First-principles data

formula  space group  case  experiment  functional  result
PtAu2  C2/m, No. 12  uniaxial strain ε = +2.4% along [100]  -  HSEsol  computed electronic band gap 0.00 eV
GaAl2N2P  Cm, No. 8  under biaxial strain of +2.4% in the (100) plane  -  MS0  E(ε) − E(0) 13.83 meV/atom; mean biaxial stress (tension positive) 6.792 GPa
GaAsTe2  R-3m, No. 166  -  -  DFT-PBEsol  incompressibility 49 GPa
Pb6SSe3Te2  Pmm2, No. 25  -  -  DFT-PBEsol  minimum optical phonon frequency ω_min at the Γ point (imaginary modes negative) -56.03 cm-1
Cd2Hg2ZnSTe4  Cm  -  -  DFT-r2SCAN  mean bond length at the Cd site for 4-fold coordination 2.791 angstrom; mean bond length at the Hg site for 4-fold coordination 2.786 angstrom
ScIn3  Fm-3m, No. 225  -  ScIn3 (Pm-3m): volume 22.18 Å³/atom (diffraction)  DFT-HSE06  mean atomic volume 24.6 Å³ per atom
LiGaSnS4  I-4, No. 82  -  -  DFT-PBEsol  single-crystal elastic constant C13 26.51 GPa; single-crystal elastic constant C33 46.49 GPa; single-crystal elastic constant C44 26.51 GPa; Poisson's ratio (Voigt–Reuss–Hill average) 0.260; aggregate compressional wave velocity V_P 3.763 km s⁻¹; speed of sound (shear waves, polycrystal) 2.145 km s⁻¹
VPbO2  R-3m, No. 166  -  -  r2SCAN+SOC  DOS within ~0.2 eV of E_F 0.583 states/eV per atom; largest atomic spin magnetic moment 1.731 μB; largest single-atom μ_orb (magnitude) 0.048 μB